Computed values

BeGa2Te4 in I-4, no. 82
functional: r2SCAN
orientationally averaged effective hole mass (harmonic average): 0.272 m_e

HoGa2 in Fd-3m, no. 227
functional: BEEF-vdW
remark: doubtful: the cell isn't fully relaxed
magnetization M: 1.15 μB per atom

CuPtAl3 in P2/c, no. 13, periodic 2/2 multilayer
functional: LDA
remark: doubtful: it includes the strain energy of another functional's geometry
E_f: -0.62 eV atom⁻¹

CdHgTe2 in P3m1, no. 156, periodic 1/1 multilayer
functional: HSE06
theoretical bandgap: 0.57 eV

B4SbAsP2 in Pm, no. 6, periodic 1/1 multilayer
functional: r2SCAN
volume per atom: 13.6 Å3/atom

BaPbTi2O6 in P4mm, 1 + 1 superlattice
functional: HSE06
median energy of optical transitions: 7.958 eV

Ni6SnSb in P-3m1, no. 164, periodic 2/2 multilayer
functional: r2SCAN-L
DOS near EF (about ±0.4 eV): 0.787 states/eV per atom

TaNbPt in Fmmm
functional: HISS+SOC
DOS near EF (about ±0.4 eV): 0.517 states/eV per atom

HgInGaS4 in I-4, no. 82, periodic 1/1 multilayer
functional: LDA
remark: doubtful: it includes the strain energy of another functional's geometry
E_f: -0.60 eV atom⁻¹

Pt2In3 in P-3m1, no. 164
functional: PBEsol
E_f: -0.48 eV atom⁻¹

MgAlGaSe4 in P222, no. 16, periodic 1/1 multilayer
functional: PET-OMAD-S (machine-learned potential)
Debye temperature ΘD from the average sound velocity: 251.8 K

Mn2Ga2Se5, isolated sheet, parallel bilayer, Se-on-Ga stacking
functional: HSE06
remark: doubtful
theoretical bandgap: 0.48 eV

TiAg in Pmma, no. 51
functional: r2SCAN
volume per atom: 17.1 Å3/atom
experiment: TiAg (P4/mmm): volume 17.17 Å³/atom (diffraction)

IrPtSi2 in Pmc21, no. 26, periodic 3/3 multilayer
functional: HSEsol
volume per atom: 14.2 Å3/atom

ZrTiSi in Pma2, no. 28, periodic 2/2 multilayer
functional: r2SCAN
mass density: 5.211 g/cm³
average distance from each atom to its closest neighbor: 2.685 Å
a-axis lattice constant: 5.399 Å
lattice parameter b: 7.361 Å
lattice parameter c: 5.362 Å
average bond length from Ti to its 5 closest atoms: 2.721 Å

Ir3Ni2 in R-3m, no. 166
functional: PBEsol
theoretical bandgap: 0.00 eV

K2Au4AsP in I-4, 1 + 1 superlattice
functional: SCAN
orientationally averaged effective hole mass (harmonic average): 0.280 m_e

RbKNb2O6 in Amm2, no. 38, periodic 1/1 multilayer
functional: HSE06
E_f: -2.61 eV atom⁻¹

HfZrTa2Ge2 in I4mm, no. 107
functional: PBEsol
DOS near EF (about ±0.4 eV): 0.486 states/eV per atom

Zr4CoIr in I422
functional: PET-OMat-S (machine-learned potential)
elastic constant C44: 25.72 GPa
largest normal-mode wavenumber at the simulation cell's Brillouin-zone center: 189.2 cm-1
ν_VRH: 0.421
isotropic aggregate VP: 4.292 km s⁻¹
transverse acoustic velocity vT in polycrystalline form: 1.589 km s⁻¹
Debye temperature ΘD from the average sound velocity: 199.5 K

Cu2SiGeAs2Te2 in R3m, 1 + 1 superlattice
functional: PET-OMat-S (machine-learned potential)
bulk elastic modulus: 58 GPa

TiAu2 in P6/mmm
functional: r2SCAN
volume per atom: 17.0 Å3/atom
experiment: TiAu2 (I4/mmm): volume 16.74 Å³/atom (diffraction)

HfNbCS in P-6m2, no. 187
functional: PET-OMAD-S (machine-learned potential)
elastic constant C44: 144.4 GPa
ν_VRH: 0.244
isotropic aggregate VP: 5.925 km s⁻¹
transverse acoustic velocity vT in polycrystalline form: 3.449 km s⁻¹
Debye temperature ΘD from the average sound velocity: 473.9 K

Hf2ZnN in R-3m
functional: r2SCAN
mass density: 11.85 g/cm³
average distance from each atom to its closest neighbor: 2.391 Å
a-axis lattice constant: 3.206 Å
lattice parameter c: 20.62 Å
average bond length from Hf to its 3 closest atoms: 2.233 Å